## Al5Sb4As [I-4]
PBEsol results
minimum optical phonon frequency ω_min at the Γ point (imaginary modes negative): 79.37 cm⁻¹
mean electronic dielectric constant ε_∞: 11.53
polarization-averaged long-wavelength refractive index: 3.396

## Ga3Li [Pm-3m], (111) biaxial strain, ε = -2.4%
PBE results
minimum optical phonon frequency ω_min at the Γ point (imaginary modes negative): 91.56 cm⁻¹

## half-Heusler ZrPtGe, using the TiPtGe cell parameters
PBE results
minimum optical phonon frequency ω_min at the Γ point (imaginary modes negative): 206.9 cm⁻¹
mean electronic dielectric constant ε_∞: 16.27
polarization-averaged long-wavelength refractive index: 4.034
linear birefringence (e-ray index minus o-ray index): 0.000

## Li2TaSbO6 [P4/m]
MACE-MPA-0 (machine-learned potential) results
minimum optical phonon frequency ω_min at the Γ point (imaginary modes negative): -203.0 cm⁻¹

## HfSTe, two-dimensional crystal
PET-MAD-S 1.6 (machine-learned potential) results
minimum optical phonon frequency ω_min at the Γ point (imaginary modes negative): 95.96 cm⁻¹

## YScInN3 [P3m1]
PET-OMAD-S (machine-learned potential) results
minimum optical phonon frequency ω_min at the Γ point (imaginary modes negative): 106.8 cm⁻¹

## B2PN [P-4m2]
r2SCAN results
minimum optical phonon frequency ω_min at the Γ point (imaginary modes negative): 426.1 cm⁻¹

## ZrGa8 [I4/mmm]
PET-OMAD-S (machine-learned potential) results
minimum optical phonon frequency ω_min at the Γ point (imaginary modes negative): -29.17 cm⁻¹

## AgCu2Al6 [P2/m]
PET-OMAD-S (machine-learned potential) results
minimum optical phonon frequency ω_min at the Γ point (imaginary modes negative): 36.38 cm⁻¹

## HfMoCN [P3m1]
SevenNet-l3i5 (machine-learned potential) results
minimum optical phonon frequency ω_min at the Γ point (imaginary modes negative): 146.3 cm⁻¹

## B2 YZn, (111) biaxial strain, ε = +2%
r2SCAN results
minimum optical phonon frequency ω_min at the Γ point (imaginary modes negative): 133.1 cm⁻¹

## gamma-zirconium monohydride [P42/mmc], under an applied pressure of 12 GPa
PBE results
minimum optical phonon frequency ω_min at the Γ point (imaginary modes negative): 151.7 cm⁻¹

## Hf5TaC4 [P3m1]
PET-OMat-S (machine-learned potential) results
minimum optical phonon frequency ω_min at the Γ point (imaginary modes negative): -33.39 cm⁻¹

## Pb4HgSe5 [I4/mmm]
PET-OMat-S (machine-learned potential) results
minimum optical phonon frequency ω_min at the Γ point (imaginary modes negative): -34.96 cm⁻¹

## SrLaScO4 [I4mm]
PBEsol results
minimum optical phonon frequency ω_min at the Γ point (imaginary modes negative): -70.74 cm⁻¹

## WSeTe [R3m]
SevenNet-0+D3(BJ) (machine-learned potential) results
minimum optical phonon frequency ω_min at the Γ point (imaginary modes negative): 87.81 cm⁻¹

## CdHgTe2 [P3m1], (0001) biaxial strain, ε = +1%
PBEsol results
minimum optical phonon frequency ω_min at the Γ point (imaginary modes negative): 20.76 cm⁻¹

## Li2CdMn3O8 [R-3m]
PBE results
minimum optical phonon frequency ω_min at the Γ point (imaginary modes negative): 89.24 cm⁻¹

## hcp elemental iron [P63/mmc], ε = +3% along [11-20], all other strain components zero
EAM (force field) results
minimum optical phonon frequency ω_min at the Γ point (imaginary modes negative): 76.32 cm⁻¹

## beta-trisilicon tetranitride
PBEsol results
minimum optical phonon frequency ω_min at the Γ point (imaginary modes negative): 174.2 cm⁻¹
mean electronic dielectric constant ε_∞: 4.307
experimental value: electronic permittivity = 4

## TiVC2 [P4/mmm]
LDA results
minimum optical phonon frequency ω_min at the Γ point (imaginary modes negative): 297.2 cm⁻¹

## Ga6P2AsSb3 [P3m1]
PBEsol results
minimum optical phonon frequency ω_min at the Γ point (imaginary modes negative): 30.49 cm⁻¹

## ZrHf3O8 [C222]
PBE results
minimum optical phonon frequency ω_min at the Γ point (imaginary modes negative): 111.2 cm⁻¹
mean electronic dielectric constant ε_∞: 4.168
polarization-averaged long-wavelength refractive index: 2.042

## Sr2LaRuO6 [R-3]
MACE-MPA-0 (machine-learned potential) results
remark: not the ground state
minimum optical phonon frequency ω_min at the Γ point (imaginary modes negative): 90.84 cm⁻¹